At the DFT-PBEsol level, orthorhombic WVSiGe₃ in Amm2, #38 (remark: without LO-TO splitting) shows a highest phonon wavenumber at q = 0 (without LO–TO splitting) of 324 1/cm.

At the DFT-r2SCAN level, cubic Ag₃VTe₄ in P4̄3m, #215 (remark: without LO-TO splitting) shows a highest phonon wavenumber at q = 0 (without LO–TO splitting) of 261 1/cm.

At the DFT-HSE06 level, trigonal In₄N₂PBi in P3m1, #156 (remark: without LO-TO splitting) shows a highest phonon wavenumber at q = 0 (without LO–TO splitting) of 605 1/cm.

At the PET-OMat-S (machine-learned potential) level, tetragonal Y₂LaNi in P4mm, #99 (remark: without LO-TO splitting) shows a highest phonon wavenumber at q = 0 (without LO–TO splitting) of 135 1/cm.

According to MACE-MPA-0 (machine-learned potential), tetragonal BaSrCa₂P₂O in I4mm, #107 (+1% uniaxial strain along [001]) (remark: without LO-TO splitting) has a highest phonon wavenumber at q = 0 (without LO–TO splitting) of 382 1/cm.

At the DFT-PBEsol level, monoclinic Ag₂Al₂Se₃Te in C2, #5 (-1% biaxial strain in the (001) plane) (remark: without LO-TO splitting) shows a highest phonon wavenumber at q = 0 (without LO–TO splitting) of 353 1/cm.

At the DFT (LDA) level, zinc-blende CdSe in F-43m (-1% biaxial strain in the (110) plane) (remark: without LO-TO splitting) shows a highest phonon wavenumber at q = 0 (without LO–TO splitting) of 180 1/cm. In experiments on unstrained CdSe (zincblende, F-43m), the zone-centre TO phonon is 169 cm⁻¹ (300 K).

At the DFT-HSE06 level, YRhC2 in Amm2 (+1% uniaxial strain along [010]) (remark: without LO-TO splitting) shows a highest phonon wavenumber at q = 0 (without LO–TO splitting) of 1478 1/cm.

At the MACE-MPA-0 (machine-learned potential) level, tetragonal TiVSi in P4/nmm, #129 (-2% uniaxial strain along [100]) (remark: without LO-TO splitting) shows a highest phonon wavenumber at q = 0 (without LO–TO splitting) of 374 1/cm.

At the DFT-PBEsol level, Si3Ge2Sn in I-4m2 (at 3 GPa) (remark: without LO-TO splitting) shows a highest phonon wavenumber at q = 0 (without LO–TO splitting) of 472 1/cm.

At the r2SCAN+D3(BJ)-ATM level, orthorhombic ZnSiN₂ (+5.4% shear strain between [001] and [100]) (remark: without LO-TO splitting) shows a highest phonon wavenumber at q = 0 (without LO–TO splitting) of 955 1/cm.

At the PET-OMat-S (machine-learned potential) level, cubic Sc₃Au in Pm3̄n, #223 (remark: without LO-TO splitting) shows a highest phonon wavenumber at q = 0 (without LO–TO splitting) of 283 1/cm.

At the PET-OMAD-S (machine-learned potential) level, cubic Ba₂ZrGeO₆ in Fm3̄m, #225 (remark: without LO-TO splitting) shows a highest phonon wavenumber at q = 0 (without LO–TO splitting) of 736 1/cm.

According to DFT-HSE06, K2CaH3F in Immm (+0.5% biaxial strain in the (001) plane) (remark: without LO-TO splitting) has a highest phonon wavenumber at q = 0 (without LO–TO splitting) of 1225 1/cm.

According to DFT-r2SCAN, rhombohedral BaSrNCl in R3m, #160 (remark: without LO-TO splitting) has a highest phonon wavenumber at q = 0 (without LO–TO splitting) of 385 1/cm.

According to r2SCAN+D3(BJ)-ATM, tetragonal LiAgSc₂S₄ in I4̄, #82 (remark: without LO-TO splitting) has a highest phonon wavenumber at q = 0 (without LO–TO splitting) of 360 1/cm.

At the DFT-PBEsol level, hexagonal MoNi₃ in P6₃/mmc, #194 (remark: without LO-TO splitting) shows a highest phonon wavenumber at q = 0 (without LO–TO splitting) of 275 1/cm.

According to DFT-HSE06, tetragonal Ti₂Co in I4/mcm, #140 (remark: without LO-TO splitting) has a highest phonon wavenumber at q = 0 (without LO–TO splitting) of 295 1/cm.

At the DFT-PBEsol level, SrPt6B2 in P6/mmm (remark: without LO-TO splitting) shows a highest phonon wavenumber at q = 0 (without LO–TO splitting) of 647 1/cm.

At the DFT-PBEsol level, orthorhombic Sc₂Ni₂Ge in Immm, #71 (remark: without LO-TO splitting) shows a highest phonon wavenumber at q = 0 (without LO–TO splitting) of 279 1/cm.

According to DFT-r2SCAN, Ca2CuO3 in Immm (+2% biaxial strain in the (100) plane) (remark: without LO-TO splitting) has a highest phonon wavenumber at q = 0 (without LO–TO splitting) of 589 1/cm. Experimentally, unstrained Ca2CuO3 (Immm) has a highest zone-centre phonon of 670 cm⁻¹ (powder, FTIR transmission).

According to DFT-r2SCAN, Cd2Zn in C2/m (on the lattice of Au2Zn) (remark: without LO-TO splitting) has a highest phonon wavenumber at q = 0 (without LO–TO splitting) of 186 1/cm.

According to PET-MAD-S 1.6 (machine-learned potential), monoclinic Sc₃HfZr₂Ni₆ in C2/m, #12 (+2% biaxial strain in the (001) plane, other dimensions held) (remark: without LO-TO splitting) has a highest phonon wavenumber at q = 0 (without LO–TO splitting) of 218 1/cm.

At the DFT-PBEsol level, tetragonal Y₂ScInN₄ in P4/mmm, #123 (-1% biaxial strain in the (001) plane) (remark: without LO-TO splitting) shows a highest phonon wavenumber at q = 0 (without LO–TO splitting) of 484 1/cm.